Computed values

PBE predicts that Pt3Pd5Ge8 (Pm) (+1% biaxial strain in the (100) plane) has a maximum distance from Pd to its first-shell neighbors of 3.060 Å and an ε_⊥ (normal to the (100) plane) of -1.125 %. MACE-MPA-0 (machine-learned potential) predicts that Cd3MgS2Se2 (P3m1) has a bulk elastic modulus of 46 GPa. PBEsol gives Ni3Sn (P63/mmc) a D_calc of 9.861 g/cm^3, a mean nearest-neighbour distance of 2.532 Å, an a-axis length of 5.227 Å, a lattice constant c of 4.196 Å and an average nearest-neighbor distance at the 12-coordinate Ni site of 2.593 Å. In experiments on it, a = 5.29 Å (Ni3Sn type, low-temperature form). optB88-vdW predicts that CGeSn2 (Cm) has a volume of 23.1 Å³ per atom. PET-OMat-S (machine-learned potential) predicts that CaCu2P2 (I4/mmm) has a volume of 15.7 Å³ per atom. SevenNet-l3i5 (machine-learned potential) gives CO4Si (C2) (remark: without LO-TO splitting) a highest optical phonon frequency at Γ of 1756 cm⁻¹. MACE-MPA-0 (machine-learned potential) predicts that CoFeHfNi (P4mm) has a bulk elastic modulus of 150 GPa. GFN1-xTB (tight binding) gives β-tin a volume of 22.2 Å³ per atom. In experiments on Sn (I41/amd), the volume is 27.06 Å³/atom (298 K, diffraction).